Simulation summary

Experimentally, Ca1 F2 (Fm-3m) has a volume of 13.59 Å³/atom (diffraction).
Task: estimate the PBE+D3(BJ) result for Ca1 F2 (Pnma).
Answer: volume 12.4 Å³ per atom

Task: estimate the DFT (PBEsol) result for L10 CoPt (P4/mmm) (no spin).
Answer: N(E) within ~0.4 eV of EF 2.101 states/eV per atom and total energy with respect to the ferromagnetically initialised solution 274.3 meV per Co atom

Q: What does MACE-MPA-0 (machine-learned potential) give for Ta3TiSi8 (C222) (-2.4% uniaxial strain along [010])?
A: The volume is 14.3 Å³ per atom.

In the lab, unstrained Sb2 Te3 (hexagonal, R-3m) shows a = 4.25, c = 30.48 Å. In the lab, unstrained Sb2 Te3 (trigonal, R-3m) shows a density of 6.505 g/cm³.
Task: estimate the PBE+D3(BJ) result for Sb2 Te3 (R3̄m) ([112̄0] axis strained uniaxially by +4.5%).
Answer: unit cell dimension c 29.30 angstrom, density ρ 6.524 g/cm^3, mean NN distance 3.032 angstrom, shortest bond length from Te to its first coordination sphere 3.001 angstrom, longest Te–X distance (X = first-shell neighbor) 3.173 angstrom and mean transverse normal strain -1.496 %

Experiment gives TiAl2 (Cmmm) a volume of 16.09 Å³/atom (diffraction).
Q: What does r2SCAN meta-GGA give for TiAl2 (Cmmm)?
A: The volume is 15.7 Å³ per atom.

Task: estimate the DFT (PBEsol) result for Na1 O2 Pb1 (P4/mmm).
Answer: density ρ 7.939 g/cm^3, mean NN distance 2.269 angstrom, cell parameter a 3.476 angstrom, unit cell dimension c 4.538 angstrom and average nearest-neighbor distance at the 6-coordinate Pb site 2.395 angstrom

Task: estimate the r2SCAN meta-GGA result for Ag3 Cu1 In4 (Pmm2) (biaxially strained by +0.75% in the (001) plane).
Answer: N(E) within ~0.2 eV of EF 0.329 states/eV per atom, strain energy Es 0.639 meV per atom and average of the two in-plane principal stresses (tension taken as positive) 0.441 GPa

Q: What does PBE+rVV10L+U give for Pb2BiTaO6 (P4/mmm)?
A: The N(E) within ~0.2 eV of EF is 0.198 states/eV per atom.

Q: What does rigid-ion Morse (force field) give for Ba1 Ca1 O6 Sn2 (P4/mmm)?
A: The second-order elastic constant C44 is 82.64 GPa, the ν (Hill average) is 0.259, the aggregate compressional wave velocity VP is 6.615 km/s, the transverse elastic wave velocity in the polycrystal is 3.773 km/s and the Debye temperature from elastic wave velocities is 524.6 K.

Task: estimate the PBE+D3(BJ) result for Mo1 Nb1 S4 (P6̄m2) (remark: without LO-TO splitting).
Answer: ω_max(Γ) 444 1/cm

Q: What does r2SCAN meta-GGA give for NiAg (P-6m2)?
A: The electronic DOS g(EF) is 0.892 states/eV per atom and the Fermi-surface average of vF is 3.435 10⁵ m/s.

Task: estimate the DFT (PBE) result for B2 Fe1 Ni1 (I4̄m2) (biaxially strained by +1.2% in the (100) plane).
Answer: net spin moment 0.29 Bohr magnetons per atom